InGaB₃Sb₅ (space group Cm) by DFT-r2SCAN => cell volume per atom 22.9 Å^3/atom
La₂Ni₂GeSi (space group P6̄m2) by MACE-MPA-0 (machine-learned potential) => cell volume per atom 21.2 Å^3/atom
calcium sulfide (Ca₄S₃) (space group R3̄m) by PET-OMat-S (machine-learned potential) => cell volume per atom 26.2 Å^3/atom
PdNb2S4Se2 (space group C2/m) by rVV10 => cell volume per atom 20.9 Å^3/atom
lanthanum aluminum oxide (LaAlO₃) (space group C2/c) by DFT-PBEsol => cell volume per atom 14.2 Å^3/atom [measured: LaAlO3 (Pm-3m): volume = 11.08 Å³/atom (diffraction)]
Hg₆ZnCd₅Se₄Te₈ (space group Fmm2) by PET-MAD-S 1.6 (machine-learned potential) => cell volume per atom 32.6 Å^3/atom
tantalum molybdenum nitride (TaMoN₂) (space group P3̄m1) by PET-OMat-S (machine-learned potential) => cell volume per atom 10.5 Å^3/atom
Y3Cu2Ag (space group P4/mmm) by DFT-PBEsol => cell volume per atom 21.0 Å^3/atom
strontium lead sulfide (Sr₂PbS₃) (space group C2/c) by SevenNet-l3i5 (machine-learned potential) => cell volume per atom 27.7 Å^3/atom
La3Al4GaSnO14 (space group C2) by DFT-r2SCAN => cell volume per atom 12.9 Å^3/atom
LaScVAsO₈ (space group I4̄m2) by PET-MAD-S 1.6 (machine-learned potential) => cell volume per atom 13.4 Å^3/atom
zinc cadmium telluride (Zn₂CdTe₃) (space group Cmc2₁) by CHGNet 0.3.0 (machine-learned potential) => cell volume per atom 31.7 Å^3/atom
V₅Mo₄Rh intermetallic (space group P4/mmm) by r2SCAN+SOC => cell volume per atom 14.2 Å^3/atom
gold indium antimonide (Au₃InSb₂) (space group I4/mmm) by MACE-MPA-0 (machine-learned potential) => cell volume per atom 24.0 Å^3/atom
WCo4Al (space group P-3m1) by r2SCAN+rVV10 => cell volume per atom 12.0 Å^3/atom
ScAgAl intermetallic (space group P6̄2c) by PET-OMAD-S (machine-learned potential) (remark: doubtful) => cell volume per atom 18.2 Å^3/atom
cadmium zinc telluride (CdZn₄Te₅) (space group I4̄) by DFT-PBEsol => cell volume per atom 29.0 Å^3/atom
Ca₂NCl (space group P6₃/mmc) by MACE-MPA-0 (machine-learned potential) => cell volume per atom 19.4 Å^3/atom
Cu5CoPt2Ni6 (space group Cm) by DFT-PBEsol => cell volume per atom 11.5 Å^3/atom
strontium zirconium manganese oxide (Sr₂ZrMnO₆) (space group Fm3̄m) by DFT-HSE06 (remark: not the ground state) => cell volume per atom 12.3 Å^3/atom
ZrSnS₃Se (space group Pmn2₁) by r2SCAN+D3(BJ) => cell volume per atom 24.1 Å^3/atom
magnesium zinc oxide (Mg₂ZnO₃) (space group P4/nmm) by SevenNet-l3i5 (machine-learned potential) => cell volume per atom 9.8 Å^3/atom
Hg₂Mg₃STe₃Se (space group Pm) by DFT-r2SCAN => cell volume per atom 30.8 Å^3/atom
Y₂TaNbN₄O₂ (space group C2) by MACE-MPA-0+D3(BJ) (machine-learned potential) => cell volume per atom 12.6 Å^3/atom